We ran LAK on SnGeCSi₅ (space group P1) and found that its electronic density of states near the Fermi level (within about 0.4 eV) is 0.092 states/eV per atom.
We ran RPBE on a (0001) film of tungsten disilicide (WSi₂) (about 9 Å thick, with arsenic in place of the outermost silicon) and found that its calculated band gap is 0.00 eV.
We ran PBE0@PBE on a sheet of PtZrHfS₆ and found that its conduction band minimum below the vacuum level is 4.34 eV.
We ran DFT (LDA) on a (001) film of ZnTi₂ (about 11 Å thick, with zirconium in place of the outermost titanium) and found that its workfunction is 4.43 eV.
We ran DFT-PBE on GaBAl₁₀N₁₂ (space group P1) and found that its electron effective mass is 0.32 m₀.
We ran HSE06@PBE on Cd₃Se₂Te (space group Cmc2₁) and found that its calculated largest energy gap near the Fermi level is 1.442 eV and its calculated gap between the highest occupied and lowest unoccupied levels is 1.442 eV.
When the point defect Nᵢ⁰ in MoCrCN (space group P6̄m2) (32 atoms/cell) is calculated with DFT-PBE, the electronic density of states near the Fermi level (within about 0.4 eV) is 0.457 states/eV per atom.
We ran DFT-PBE on a neutral N vacancy in a sheet of BN (32-atom cell) and found that its conduction band minimum below the vacuum level is 2.70 eV.
We ran DFT (LDA) on GeSb₂Se₂Te₂ (space group R3m) and found that its formation enthalpy is -0.17 eV per atom.
We ran r2SCAN+D3(BJ) on a sheet of MoSSe (space group P3̄m1) (2L) and found that its cleavage energy E_cl is 0.46 J m⁻².
When a neutral P vacancy (next to 3 W) in WMoP2Cl2 (space group P3m1) (24-atom cell) is calculated with PBE+D3(BJ), the calculated gap between the highest occupied and lowest unoccupied levels is 0.000 eV.
In the lab, SnS2 (P-3m1) shows an ionisation energy of 6.44 eV (single crystal, 300 K, slight surface contamination, possible band bending, XPS). We ran HSE03 on a sheet of berndtite (tin(IV) sulfide) (space group P3̄m1) (1-layer) and found that its ionization potential (IP) is 7.23 eV.
When Nb₂TaC₃ (space group Immm) is calculated with DFT-PBE, the electronic density of states near the Fermi level (within about 0.2 eV) is 0.339 states/eV per atom.
We ran PET-MAD-S 1.6 (machine-learned potential) on a (100)-oriented NiCo₂Si₆ surface (space group I4/mmm) (thickness t = 7.5 Å) and found that its γ_surf is 1.73 J m⁻².
Experiment gives SnO2 (rutile, P42/mnm) an ionisation energy of 8.5 eV. When the (001) surface of alpha-PbO2-type SnO2 (space group Pbcn) (5.3 Å film) is calculated with DFT (r2SCAN), the ionization potential (IP) is 7.69 eV.
When the point defect N_O (site 7 of 8) in WMoZr₂O₁₀ (space group Cm) (doped with 5% nitrogen) is calculated with DFT-PBEsol, the calculated largest energy gap near the Fermi level is 0.495 eV and the calculated gap between the highest occupied and lowest unoccupied levels is 0.495 eV.